DFT results

Task: estimate the PBE0@PBE result for SnGe2Si3N8 (space group #6) (+3.6% (001) biaxial strain, out-of-plane dimension fixed).
Answer: calculated energy gap 4.02 eV

Task: estimate the PBEsol result for Ca3MnReSe7 (space group I4mm).
Answer: calculated energy gap 0.00 eV

Task: estimate the HSEsol result for KBa4Sb3O (space group #140).
Answer: calculated energy gap 1.60 eV

Q: What does PBE give for TiGeO4 (space group #115) (under 8 GPa)?
A: The calculated energy gap is 2.03 eV.

Q: What does HSE06 give for Ge4Si3 (space group #160) (-3.6% biaxial strain parallel to (0001))?
A: The calculated energy gap is 0.58 eV.

Measurements on unstrained ZnTe (F-43m) find a band gap of 2.26 eV (bulk).
Task: estimate the HSE06@PBE result for zinc telluride (+3% (001) biaxial strain, out-of-plane dimension fixed).
Answer: calculated energy gap 1.83 eV

Q: What does HSE06 give for NaBaCeAsO6 (space group #216) (-4.5% biaxial strain parallel to (001))?
A: The calculated energy gap is 4.15 eV.

Q: What does SCAN give for MgSnGe2Sb4 (space group Cm) (+1.5% uniaxial strain along [010])?
A: The calculated energy gap is 0.00 eV.

Measurements on unstrained SiC (21R, R3m) find a band gap of 2.86 eV (4.2 K, indirect, exciton gap (exciton binding energy not added)).
Q: What does r2SCAN give for 21R-silicon carbide (space group #160) (+1.6% biaxial strain parallel to (0001))?
A: The calculated energy gap is 2.12 eV.

Q: What does PBE give for TaNbP2 (space group Imm2) (+3% biaxial strain in the (001) plane)?
A: The calculated energy gap is 0.00 eV.

Q: What does PBEsol give for ZrNiCu (space group P-62m) (+1.5% uniaxial strain along [1-100])?
A: The calculated energy gap is 0.00 eV.

Q: What does LDA give for Sr2ZrTiO6 (space group #123) (under 5 GPa)?
A: The calculated energy gap is 2.37 eV.

In experiments on Sr2GaSbO6 (B-site ordered tetragonal double perovskite, I4/m), the band gap is 3.83 eV (powder, 300 K, diffuse reflectance).
Q: What does HSE06@PBE give for Sr2GaSbO6 (space group #225)?
A: The calculated energy gap is 2.80 eV.

Q: What does PBE give for TiSi2C3 (space group #119) (-1% biaxial strain parallel to (001))?
A: The calculated energy gap is 0.84 eV.

Task: estimate the HSE03 result for Mg2CdZnSe4 (space group #123).
Answer: calculated energy gap 0.00 eV

Q: What does GLLB-SC give for PbSiC2 (space group #156)?
A: The calculated energy gap is 0.65 eV.

Task: estimate the HSE06@PBE result for BaPbHf2O6 (space group P4/mmm) (-4.5% biaxial strain in the (001) plane, other dimensions held).
Answer: calculated energy gap 4.79 eV

Task: estimate the PBEsol result for CdSiN2 (space group #160) (-1% biaxial strain parallel to (0001)).
Answer: calculated energy gap 0.00 eV

When Si0.5Ge0.5 (alloy, amorphous) is measured, the optical gap is 1.45 eV (film, hydrogenated a-Si,Ge:H, about 50 at.% Ge, glow discharge, Tauc plot).
Task: estimate the GW (G₀W₀@PBE) result for SiGe (space group #166).
Answer: calculated energy gap 0.92 eV

Q: What does LDA give for Sn3S2Se4 (space group #164) (P-3m1-ordered, unlike-pair fraction 17%)?
A: The calculated energy gap is 0.57 eV.

Q: What does PBE give for GdMn2Sb2 (space group P-3m1)?
A: The calculated energy gap is 0.00 eV.

When unstrained MoTe2 (P63/mmc) is measured, the band gap is 1.0 eV (indirect, bulk).
Q: What does HSE06@PBE give for 2H-MoTe2 (space group P63/mmc) (+3.6% uniaxial strain along [1-100], other dimensions held)?
A: The calculated energy gap is 1.03 eV.

Q: What does PBEsol give for Nd2V2O7 (space group Fd-3m) (+3% biaxial strain in the (001) plane)?
A: The calculated energy gap is 0.00 eV.

Q: What does GW (G₀W₀@PBEsol) give for ScInN2 (space group P4/mmm) (-1.5% uniaxial strain along [100], other dimensions held)?
A: The calculated energy gap is 1.32 eV.